AuF3 (I4/mcm) by r2SCAN+rVV10 → net magnetic moment μ 0.0 μ_B/atom
CrRh6V (P-6m2, No. 187) by r2SCAN → density ρ 11.12 g/cm³, ΔE vs. competing phases 12 meV per atom, cohesive energy per atom 5.38 eV/atom, electronic DOS g(EF) 0.78 per eV per atom
Rh8Te5Zn5 (I4/m, No. 87) by r2SCAN → net magnetic moment μ 0.0 μ_B/atom
FeHO2 (Imm2, No. 44) by r2SCAN → density ρ 3.26 g/cm³, ΔE vs. competing phases 124 meV per atom, cohesive energy per atom 4.49 eV/atom; vs expt.: FeHO2 (goethite, Pnma): density = 4.28 g/cm³ (natural mineral, given as specific gravity)
Be2CaPt3 (P6/mmm, No. 191) by r2SCAN → formation energy per atom -0.9 eV/atom
Br5CsTl4 (P4/mmm, No. 123) by HSE06, on r2SCAN+rVV10's cells → dE_g/dP (HSE06) -101.1 meV per GPa
AlFO (P-3, No. 147), no spin by r2SCAN+rVV10 → density ρ 3.54 g/cm³, cohesive energy per atom 6.03 eV/atom
Ni16Si7Ti6 G-phase by r2SCAN+rVV10 → net magnetic moment μ 0.0 μ_B/atom
MnZnGe2As4 (P2221) by r2SCAN → largest site-resolved magnetic moment 4.06 Bohr magnetons, spontaneous magnetization 0.00 T, energy of the lowest non-ferromagnetic order relative to the ferromagnetic state -87 meV per magnetic atom
BaCl3O3Re (P2_1, No. 4) by r2SCAN+rVV10 → density ρ 4.55 g/cm³, cohesive energy per atom 4.88 eV/atom
PrZn (Cmcm, No. 63) by PBE → average volume per atom 26 Å^3/atom; vs expt.: PrZn (Pm-3m): volume = 24.72 Å³/atom (diffraction)
As2O11Si4 (P3m1, No. 156) by r2SCAN+rVV10 → density ρ 2.72 g/cm³, ΔE vs. competing phases 67 meV per atom, cohesive energy per atom 5.81 eV/atom
Br6Cs2KY (Fm-3m, No. 225) by r2SCAN0 → average volume per atom 41 Å^3/atom
LaO6Pt3 (Cmmm, No. 65) by r2SCAN → formation energy per atom -1.3 eV/atom
TlMn3O6 (Cm) by r2SCAN+U → average volume per atom 15 Å^3/atom
NaFeS2 (I-42d) by PBE → net magnetic moment μ 0.0 μ_B/atom